Calculated properties

Ni2ZrTe3 in P21/m | r2SCAN+rVV10 | net magnetization 0.063 T | spin polarization of the density of states at the Fermi level -44 %
C$_7$H$_{12}$N$_{12}$O$_4$S in P-1, #2 | r2SCAN+rVV10 | average Bader volume per C atom 8.0 Å³ | average Bader volume per H atom 4.1 Å³ | average Bader volume per O atom 16.7 Å³ | average Bader volume per N atom 12.5 Å³ | average Bader volume per S atom 16.4 Å³
Zr2Pd3Pt3 in Pmmm | r²SCAN | Zr 4d electron count per atom (filled states) 2.8 | band center ε_4d − E$_F$ of occupied Zr states -4.35 eV | Pd 4d electron count per atom (filled states) 9.2 | band center ε_4d − E$_F$ of occupied Pd states -4.16 eV | Pt 5d electron count per atom (filled states) 9.0 | band center ε_5d − E$_F$ of occupied Pt states -4.40 eV
vanadium molybdenum sulfide V$_4$MoS$_8$ in P6$_3$/mmc, #194 | r²SCAN (remark: metallic, and in good metals electrons carry most of the heat) | B/G ratio 1.20 | longitudinal sound velocity 6.20 km/s | shear-wave speed c$_s$ 3.89 km/s | mean sound velocity v$_m$ 4.28 km/s | Debye temperature 500 K | minimum lattice thermal conductivity κ$_{min}$ 1.2 W/m-K
SrLa2Fe6Si6 in I4/mmm | r²SCAN | ρ$_{calc}$ 5.56 g/cm^3
Ba3La2Ge4 in P21/c | r²SCAN | E$_{hull}$ 0.0 meV atom⁻¹ | cohesive energy 4.10 eV per atom | ρ$_{calc}$ 5.57 g/cm^3
Zr-Ni-Ga-Al compound ZrNi$_4$Ga$_2$Al in R-3m, #166 | r²SCAN | wavelength of the reflectance dip 420 nm | reflectance at the dip minimum 37 %
C$_{11}$H$_8$ClN$_3$O in P-1, #2 | r2SCAN+rVV10 shifted to the HSE06 gap | zero-frequency electronic refractive index 1.86 | high-frequency relative permittivity 3.45 | refractive index at a wavelength of 589 nm 1.93 | long-wavelength birefringence 0.528 | birefringence at 589 nm 0.619 | Abbe number (ν$_d$) 15
FePd2Pt in P4/mmm | r²SCAN | Fe–Pt nearest-neighbor distance 2.72 Å | first-neighbor distance r(Pd–Pd) 2.72 Å
Nd-Mn compound NdMn$_2$ in Ama2, #40 | r²SCAN | electronic density of states at the Fermi level N(E$_F$) 0.65 per eV per atom
Ba$_2$TeI in R-3m, #166 | r2SCAN+rVV10 | volume per atom 42.3 Å³ per atom
CaCrNpO6 in P-31c | r2SCAN+U | spin splitting between the valence band edges 1.16 eV | E$_{CBM}$(opposite spin) − E$_{CBM}$ 0.09 eV
cesium zinc sulfide Cs$_2$Zn$_3$S$_4$ in Ibam, #72 | HSE06 | calculated E$_g$ (direct) 4.09 eV | bandgap calculated with spin–orbit coupling (SOC) 4.06 eV
barium rhodium oxide BaRhO$_3$ in P6$_3$/mmc, #194 | r²SCAN | electronic density of states at the Fermi level N(E$_F$) 0.47 per eV per atom
aluminum germanide AlGe in Cm, #8 | r²SCAN | real part ε$_1$ of the complex permittivity for 633 nm light 2.9 | absorptive part ε$_2$ of the complex permittivity for 633 nm light 21
strontium zinc nitride SrZn$_2$N$_2$ in P-3m1, #164 | HSE06 | calculated E$_g$ (direct) 1.66 eV | bandgap calculated with spin–orbit coupling (SOC) 1.66 eV [measured: band gap 1.6 eV (powder)]